DFT results

With MACE-MPA-0 (machine-learned potential), we obtain for Si4TiV (Amm2) a mean atomic volume of 13.5 A^3/atom.

Calculations on FO2Sb (P42/mmc) with PBEsol yield a mean atomic volume of 14.9 A^3/atom.

With CHGNet 0.3.0 (machine-learned potential), we obtain for Fe3Sn (Fm-3m) a mean atomic volume of 13.7 A^3/atom. Measurements on Fe3Sn (P63/mmc) find a volume of 13.98 Å³/atom (diffraction).

Calculations on Al9Ir2 (P21/c) with PBE yield a mean atomic volume of 16.4 A^3/atom. When it is measured, the volume is 16.23 Å³/atom (diffraction).